| Compound | Symmetry | Case | Theory | Remark | Result | experiment |
|---|---|---|---|---|---|---|
| ScHfN₂ | P6₃/mmc | - | DFT-r2SCAN | - | density 9.12 g/cm³; energy above competing phases 78 meV/atom; cohesive energy 7.03 eV/atom; states at Fermi level 0.33 per eV per atom | - |
| MgNbRhZn | F4̄3m | (311) surface plane | DFT-r2SCAN | may be polar | surface energy 1.80 J/m² | - |
| Os5Pd2 | R-3m | - | DFT-r2SCAN | - | density 19.33 g/cm³; energy above competing phases 68 meV/atom; cohesive energy 6.90 eV/atom; states at Fermi level 0.68 per eV per atom | - |
| Ca₂Mg₃H₂Si₂O₈ | P2₁/c | - | DFT-HSE06 | - | calculated band gap 6.03 eV | - |
| CaNd₃Ru₄O₁₂ | Pm | (301̄) surface plane | DFT-r2SCAN | - | surface energy 1.54 J/m² | - |
| Sc₂MgHfGa₂B₇ | R3̄m | - | DFT-r2SCAN | - | energy of formation -0.69 eV per atom | - |
| Cu(NO₃)₂ | P2₁/c | scheme: MBD-FI, parts: layers | HSE06 without dispersion (on r2SCAN+U+rVV10's structures) | - | exfoliation energy in HSE06 without a dispersion term -2.5 meV/Å² | - |
| Li6GeTe | I41/amd | - | r2SCAN+rVV10 | - | volume 16.4 Å³ per atom | - |
| Ba₁₅PbCu₈W₈O₄₈ | Pm | - | r2SCAN+U | - | largest atomic moment 0.73 μB; magnetisation 0.00 T; lead of parallel spins over the best other order -20 meV per magnetic atom | - |
| CuAs2O4 | P42/mbc | - | DFT-r2SCAN | - | energy of formation -1.13 eV per atom | - |
| Al₄SiO₈ | P2₁/c | - | DFT-r2SCAN | - | net moment 0.00 μB per atom | - |
| orthorhombic MgSiN2 | Pna21 | - | DD-RSH-CAM | - | calculated band gap 6.49 eV | band gap = 5.6 eV (wurtzite-type superstructure, orthorhombic, powder, X-ray absorption and emission spectroscopy) |
| alpha-PbO2 | Pbcn | - | DFT-r2SCAN | - | net moment 0.00 μB per atom | - |
| NdAsSe | P2₁/m | - | r2SCAN+rVV10 | 4f levels left out | calculated band gap 0.00 eV | - |
| NaTa₂N₃ | P3̄m1 | - | DFT-r2SCAN | - | net moment 0.00 μB per atom | - |
| Ba₂Sr₂Ga₂TiTeO₁₂ | R3̄m | - | NEVPT2 | - | energy of Cr³⁺'s ⁴T2 band 1.70 eV; energy of Cr³⁺'s ⁴T1(F) band 2.62 eV | - |
| NaNiVO₄ | P4₁22 | - | r2SCAN, with faces that a learned potential relaxed and DFT didn't | - | formation energy of a 5 nm particle, from slabs that a learned potential relaxed and DFT didn't -2.029 eV per atom | - |
| ordered In₀.₂₅Al₀.₇₅N | I4̄2m | - | DFT-r2SCAN | - | volume 11.5 Å³ per atom | - |
| MnSb2O6 | P42/mnm | - | DFT-HSE06 | - | calculated least direct gap 1.11 eV; density 6.25 g/cm³; energy above competing phases 12 meV/atom | MnSb2O6 (P321): band gap = 1.78 eV (nanostructure, photoacoustic spectroscopy) |
| CsCu₆ | P3̄m1 | (0001) surface plane | r2SCAN+rVV10 | - | work function 2.06 eV | - |
| Ni₂RhSi₆ | Immm | - | DFT-r2SCAN | - | energy of formation -0.44 eV per atom | - |
| Fe₂CoSn | Cmcm | - | DFT-r2SCAN | - | mean surface energy of the equilibrium shape 1.24 J/m²; flatness of the equilibrium shape 1.02; elongation of the equilibrium shape 1.33; sphericity of the equilibrium shape 0.91; formation energy of a 5 nm particle 0.208 eV per atom | - |
| GeSe | Cmcm | - | r2SCAN+D4 | - | net moment 0.00 μB per atom | - |
| NaTi₇V₇O₂₄(SO₄) | P1 | - | r2SCAN+U | - | bulk modulus 116 GPa | - |